{"formula": "C23H11F5O2S2", "sg": "#2", "case": "at p = 1 GPa", "xc": "PET-OMat-S+D3(BJ) (machine-learned potential)", "volume [Å³ per atom]": 10.0, "experiment": "C23H11F5O2S2 (P-1) at ambient pressure: volume 11.21 Å³/atom (293 K, diffraction)"}
{"formula": "Ni9FeMn2", "sg": "#164", "xc": "DFT-r2SCAN", "density of states within about 0.4 eV of the Fermi level [states/eV per atom]": 0.513, "spin polarisation near the Fermi level [%]": -36.93, "largest spin moment on one atom [μB]": 3.623}
{"formula": "Na2Al2As3", "sg": "P21/c", "xc": "DFT-HSE06", "volume [Å³ per atom]": 22.8, "experiment": "volume 22.70 Å³/atom (diffraction)"}
{"formula": "Co2LuAs2", "sg": "#139", "xc": "DFT-r2SCAN", "density of states within about 0.2 eV of the Fermi level [states/eV per atom]": 0.302, "spin polarisation near the Fermi level [%]": 5.10, "largest spin moment on one atom [μB]": 0.916, "orbital moment of the most magnetic element [μB]": 0.036}
{"formula": "Ti3Si4C7", "sg": "#160", "case": "biaxially strained by +1.6% in the (0001) plane", "xc": "TPSS", "calculated band gap [eV]": 0.96}
{"formula": "NiMnP", "sg": "#129", "xc": "MACE-MPA-0 (machine-learned potential)", "remark": "without LO-TO splitting", "highest zone-center phonon [cm⁻¹]": 385}
{"formula": "SrScO3", "sg": "Pm-3m", "xc": "DFT-HSE06", "density of states within about 0.2 eV of the Fermi level [states/eV per atom]": 0.520}
{"formula": "Al2Cu3Mn", "sg": "#123", "case": "in the MnRu3Al2 lattice", "xc": "DFT-PBEsol", "magnetic moment [μB per atom]": 0.60}
{"formula": "C4N5Se3", "sg": "P-1", "case": "on the lattice of C4N5S3", "xc": "HSE06+D3(BJ)", "calculated band gap [eV]": 0.00}
{"formula": "NbZrCrN3", "sg": "#107", "xc": "DFT (LDA)", "formation energy [eV per atom]": -1.36}
{"formula": "Ni3IrTi4", "sg": "#166", "xc": "DFT-r2SCAN", "formation energy [eV per atom]": -0.52}
{"formula": "C4H8I4Sn", "sg": "#114", "case": "biaxially strained by +1.5% in the (110) plane", "xc": "HSE06+D3", "calculated band gap [eV]": 4.24}
{"formula": "AgSb2Br12", "sg": "#2", "xc": "HSE06+D3(BJ)", "volume [Å³ per atom]": 29.6}
{"formula": "AlCu2Rh2Ti3", "sg": "#25", "case": "biaxially strained by +2.4% in the (001) plane", "xc": "BLYP", "volume [Å³ per atom]": 15.6}
{"formula": "Hf2Zr2C3N", "sg": "#166", "xc": "rev-vdW-DF2", "density of states within about 0.2 eV of the Fermi level [states/eV per atom]": 0.156}
{"formula": "WIrCu", "sg": "I4mm", "xc": "DFT-r2SCAN", "calculated band gap [eV]": 0.00}
{"formula": "ZnCN2", "sg": "P63/mmc", "xc": "PET-OMat-S (machine-learned potential)", "lowest optical phonon at the zone centre (negative if imaginary) [cm⁻¹]": 47.23}
{"formula": "ordered K0.6Na0.4Br", "sg": "#139", "case": "in the K3In2Br5 lattice", "xc": "DFT-PBEsol", "electron effective mass [electron masses]": 0.37}
{"formula": "CsSnH", "sg": "P21/m", "xc": "BEEF-vdW", "bulk modulus [GPa]": 10}
{"formula": "Cu2SiTe4", "sg": "#121", "xc": "DFT-r2SCAN", "volume [Å³ per atom]": 27.7}
{"formula": "SnSeTe", "sg": "#164", "xc": "HSE06+D3(BJ)", "remark": "doubtful: it includes the strain energy of another functional's geometry", "formation energy [eV per atom]": -0.08}
{"formula": "SnZnAu2S4", "sg": "#112", "xc": "MACE-MPA-0 (machine-learned potential)", "formation energy [eV per atom]": -0.24}
{"formula": "AlTeF", "sg": "#2", "xc": "vdW-DF2", "calculated smallest direct gap [eV]": 2.133}
{"formula": "Ir2Mo5Ti", "sg": "#115", "xc": "MACE-MPA-0 (machine-learned potential)", "formation energy [eV per atom]": -0.22}